{"formula": "trigonal LaAgCdP2", "sg": "#156", "case": "neutral phosphorus-site vacancy (V_P) (next to 3 Ag, 1 Cd and 3 La), 45 atoms per supercell", "xc": "r2SCAN0", "calculated max. energy gap near EF [eV]": 1.129, "largest atomic spin magnetic moment [Bohr magnetons]": 0.082}
{"formula": "stannite copper cadmium germanium selenide", "xc": "r2SCAN meta-GGA", "calculated max. energy gap near EF [eV]": 0.256, "calculated gap between the highest occupied and lowest unoccupied levels [eV]": 0.157, "measured": "band gap = 1.2 eV (tetragonal stannite, single crystal, 300 K, optical absorption)"}
{"formula": "trigonal AgAlS2 (silver aluminium sulfide)", "sg": "#156", "case": "calcium at the silver position (Ca_Ag), 1 out of 9", "xc": "HSE06 hybrid DFT", "calculated max. energy gap near EF [eV]": 2.113, "calculated gap between the highest occupied and lowest unoccupied levels [eV]": 0.000, "measured": "undoped AgAlS2 (I-42d): band gap = 3.13 eV (single crystal, room-temperature gap)"}
{"formula": "cubic Rb2PbZnF6", "sg": "#225", "case": "bromine at the fluorine position (Br_F), 1 out of 24", "xc": "r2SCAN+D3(BJ)", "calculated max. energy gap near EF [eV]": 4.053, "calculated gap between the highest occupied and lowest unoccupied levels [eV]": 4.053}
{"formula": "monoclinic SiP2O7 (silicon pyrophosphate)", "sg": "#14", "case": "gallium at the silicon position (Ga_Si), 1 out of 4", "xc": "BLYP", "calculated max. energy gap near EF [eV]": 5.216, "calculated gap between the highest occupied and lowest unoccupied levels [eV]": 0.000}
{"formula": "tetragonal LiZn2GaO4", "sg": "#121", "case": "neutral lithium-on-zinc antisite defect (Li_Zn), 32 atoms per supercell", "xc": "HSE06 hybrid DFT", "calculated max. energy gap near EF [eV]": 3.449, "calculated gap between the highest occupied and lowest unoccupied levels [eV]": 0.000, "total spin magnetic moment of the cell [Bohr magnetons]": 1, "largest atomic spin magnetic moment [Bohr magnetons]": 0.185}
{"formula": "Cd2Zn4S3Te3", "sg": "P3m1", "xc": "r2SCAN+rVV10", "calculated max. energy gap near EF [eV]": 0.324, "calculated gap between the highest occupied and lowest unoccupied levels [eV]": 0.324}
{"formula": "GaBP2", "sg": "Pmc21", "case": "Sb substituting for P (site 2 of 2), 1 in 16", "xc": "HSE06 hybrid DFT", "calculated max. energy gap near EF [eV]": 0.785, "calculated gap between the highest occupied and lowest unoccupied levels [eV]": 0.785}
{"formula": "orthorhombic Ag3AsS4 (silver thioarsenate)", "sg": "#31", "case": "bismuth at the arsenic position (Bi_As), 25% Bi-doped", "xc": "PBEsol+D3", "remark": "doubtful", "calculated max. energy gap near EF [eV]": 0.728}
{"formula": "Cd4Hg2SeTe5", "sg": "P3m1", "case": "neutral Te vacancy (site 1 of 5), 36-atom cell", "xc": "HSE06 hybrid DFT", "calculated max. energy gap near EF [eV]": 1.093, "calculated gap between the highest occupied and lowest unoccupied levels [eV]": 1.093}
{"formula": "cubic Zn4P6N12O", "sg": "#217", "case": "antimony at the phosphorus position (Sb_P), 1 out of 12", "xc": "DD-r2SCANH", "calculated max. energy gap near EF [eV]": 5.185, "calculated gap between the highest occupied and lowest unoccupied levels [eV]": 5.185}
{"formula": "Al2Ge2O7", "sg": "P21/m", "case": "In substituting for Ge (site 1 of 2), 1 in 8", "xc": "HSE06 hybrid DFT", "calculated max. energy gap near EF [eV]": 2.639, "calculated gap between the highest occupied and lowest unoccupied levels [eV]": 2.639, "total spin magnetic moment of the cell [Bohr magnetons]": 1, "largest atomic spin magnetic moment [Bohr magnetons]": 0.449}
{"formula": "monoclinic SiS2 (silicon disulfide)", "sg": "#14", "xc": "r2SCAN0", "calculated max. energy gap near EF [eV]": 5.001, "calculated gap between the highest occupied and lowest unoccupied levels [eV]": 5.001}
{"formula": "zinc-blende aluminum arsenide", "sg": "#216", "case": "chlorine at the arsenic position (Cl_As), 1 out of 27", "xc": "M08-SO", "calculated max. energy gap near EF [eV]": 2.386, "measured": "undoped AlAs (zincblende, F-43m): band gap = 2.15 eV (298 K)"}
{"formula": "hexagonal Y2CN2O2", "sg": "#194", "case": "silicon at the carbon position (Si_C), 1 out of 6", "xc": "HSE06 hybrid DFT", "calculated max. energy gap near EF [eV]": 3.292, "calculated gap between the highest occupied and lowest unoccupied levels [eV]": 3.292}
{"formula": "cubic Ag3AuSe2", "sg": "#214", "case": "magnesium at the gold position (Mg_Au), 1 out of 4", "xc": "HSE06 hybrid DFT", "calculated max. energy gap near EF [eV]": 0.569, "calculated gap between the highest occupied and lowest unoccupied levels [eV]": 0.000, "measured": "undoped Ag3AuSe2 (I4132): band gap = 0.9 eV (powder, diffuse reflectance)"}
{"formula": "orthorhombic ordered Ga0.4Al0.6P0.8As0.2", "sg": "#44", "xc": "r2SCAN0", "calculated max. energy gap near EF [eV]": 2.956, "calculated gap between the highest occupied and lowest unoccupied levels [eV]": 2.956}
{"formula": "alpha-PbO2-type germania", "case": "vanadium at the germanium position, 1 out of 8", "xc": "evGW0@r2SCAN", "remark": "doubtful", "calculated max. energy gap near EF [eV]": 2.412, "measured": "undoped GeO2 (rutile, P42/mnm): band gap = 4.68 eV (10 K, optical absorption)"}
{"formula": "monoclinic In4Al3Sb7", "sg": "#8", "case": "tin at the antimony position (Sn_Sb) (site 5 of 7), 1 out of 21", "xc": "DFT (PBEsol)", "calculated max. energy gap near EF [eV]": 0.236, "calculated gap between the highest occupied and lowest unoccupied levels [eV]": 0.000}
{"formula": "Cs2NaFeBr6", "sg": "I4/mmm", "case": "neutral He interstitial, 30-atom cell", "xc": "DFT (PBEsol)", "remark": "not the ground state", "calculated max. energy gap near EF [eV]": 0.324, "calculated gap between the highest occupied and lowest unoccupied levels [eV]": 0.324}
{"formula": "bridgmanite (MgSiO3)", "sg": "Pnma", "case": "As substituting for O (4-fold site), 1 in 24", "xc": "HSE06 hybrid DFT", "calculated max. energy gap near EF [eV]": 2.106, "calculated gap between the highest occupied and lowest unoccupied levels [eV]": 1.971, "total spin magnetic moment of the cell [Bohr magnetons]": 1, "largest atomic spin magnetic moment [Bohr magnetons]": 0.344, "measured": "undoped MgSiO3 (enstatite, Pbca): band gap = 8.8 eV (300 K, normal-incidence specular reflectance)"}
{"formula": "monoclinic SrCaSiO4 (calcium strontium orthosilicate)", "sg": "#11", "case": "antimony at the silicon position (Sb_Si), 1 out of 4", "xc": "WC", "calculated max. energy gap near EF [eV]": 2.309, "calculated gap between the highest occupied and lowest unoccupied levels [eV]": 0.560}
{"formula": "chalcopyrite CuBS2", "case": "cobalt at the boron position (Co_B), 1 out of 10", "xc": "DD-r2SCANH", "calculated max. energy gap near EF [eV]": 1.756, "calculated gap between the highest occupied and lowest unoccupied levels [eV]": 0.000, "total spin magnetic moment of the cell [Bohr magnetons]": 2, "largest atomic spin magnetic moment [Bohr magnetons]": 2.284, "measured": "undoped CuBS2 (I-42d): band gap = 3.61 eV (powder, UV-Vis diffuse reflectance)"}
{"formula": "rhombohedral Al6Ge5", "sg": "#167", "case": "tin at the germanium position (Sn_Ge) (6-fold site), 1 out of 20", "xc": "r2SCAN meta-GGA", "calculated max. energy gap near EF [eV]": 0.539, "calculated gap between the highest occupied and lowest unoccupied levels [eV]": 0.539}
{"formula": "In6GaAs7", "sg": "Cm", "xc": "HSE06 hybrid DFT", "calculated max. energy gap near EF [eV]": 0.332, "calculated gap between the highest occupied and lowest unoccupied levels [eV]": 0.332}
{"formula": "monoclinic LaMoO4F (lanthanum fluoride molybdate)", "sg": "#12", "case": "sulfur at the oxygen position (S_O) (site 1 of 3), 1 out of 16", "xc": "r2SCAN meta-GGA", "calculated max. energy gap near EF [eV]": 3.178, "calculated gap between the highest occupied and lowest unoccupied levels [eV]": 3.178}
{"formula": "monoclinic WAlO4", "sg": "#12", "case": "magnesium at the tungsten position (Mg_W), 25% Mg-doped", "xc": "HSE06 hybrid DFT", "calculated max. energy gap near EF [eV]": 0.493, "calculated gap between the highest occupied and lowest unoccupied levels [eV]": 0.493, "total spin magnetic moment of the cell [Bohr magnetons]": 0.000, "largest atomic spin magnetic moment [Bohr magnetons]": 0.001}
{"formula": "Al6As5Sb", "sg": "C222", "case": "neutral Al interstitial, 24-atom cell", "xc": "HSE06 hybrid DFT", "calculated max. energy gap near EF [eV]": 0.366, "calculated gap between the highest occupied and lowest unoccupied levels [eV]": 0.000}
{"formula": "hexagonal La3CuSiS7", "sg": "#173", "case": "oxygen at the sulfur position (O_S) (site 2 of 3), 1 out of 14", "xc": "r2SCAN meta-GGA", "calculated max. energy gap near EF [eV]": 2.302, "calculated gap between the highest occupied and lowest unoccupied levels [eV]": 2.302}
{"formula": "monazite-type lanthanum arsenate", "sg": "#14", "xc": "DFT (PBEsol)", "calculated max. energy gap near EF [eV]": 4.269, "calculated gap between the highest occupied and lowest unoccupied levels [eV]": 4.269}
{"formula": "monoclinic MgCd2Zn3O6", "sg": "#6", "xc": "r2SCAN+D4", "calculated max. energy gap near EF [eV]": 0.793, "calculated gap between the highest occupied and lowest unoccupied levels [eV]": 0.793}
{"formula": "monoclinic MgZn5O6", "sg": "#6", "case": "silver at the zinc position (Ag_Zn) (site 3 of 5), 1 out of 10", "xc": "SCAN+rVV10", "calculated max. energy gap near EF [eV]": 0.691, "calculated gap between the highest occupied and lowest unoccupied levels [eV]": 0.000}